## Mn1 P3 Y2 (P63/mmc, no. 194)
DFT (PBE) results
net magnetic moment μ: 0.0 μB/atom

## LaNdCuO4 (I4mm)
r2SCAN meta-GGA results
net magnetic moment μ: 0.4 μB/atom

## C1 Fe3 (Pnma, no. 62)
DFT (PBE) results
net magnetic moment μ: 1.1 μB/atom
observed: saturation moment per atom 1.2 μB (cementite, 291 K, average per Fe atom at 18 C)

## S4 Sn1 V1 (P2/m, no. 10), -1.5% (100) biaxial strain
DFT-LDA results
net magnetic moment μ: 0.1 μB/atom

## CoPt2Ni (Cmmm), +2% biaxial strain in the (010) plane, other dimensions held
DFT-LDA results
net magnetic moment μ: 0.8 μB/atom

## Co1 O1 Te1 Zn1 (P3m1, no. 156)
DFT (PBEsol) results
net magnetic moment μ: 0.6 μB/atom

## ilmenite TiFeO3 (R-3)
RPBE results
net magnetic moment μ: 0.8 μB/atom

## Co1 Pd1 (P-6m2, no. 187), ε_[11-20] = +1.2%, uniaxial
RPBE results
net magnetic moment μ: 1.1 μB/atom
observed: unstrained Co1 Pd1 (alloy, Fm-3m): saturation moment per atom 1.165 μB (magnetic induction)

## CrMnPGe (Cm), -1% uniaxial strain along [100]
LAK results
remark: doubtful
net magnetic moment μ: 0.0 μB/atom

## double perovskite Ba2CaOsO6, P = 3 GPa
DFT (PBEsol) results
net magnetic moment μ: 0.2 μB/atom

## TaMnB4 (P63mc), spins alternating (0001) planes
DFT (PBEsol) results
net magnetic moment μ: 0.0 μB/atom

## Mn2Sb (P-62m)
optB86b-vdW results
net magnetic moment μ: 1.8 μB/atom
observed: MnSb0.5 (alloy, P4/nmm): saturation moment per atom 0.624 μB (low-temperature spontaneous magnetization)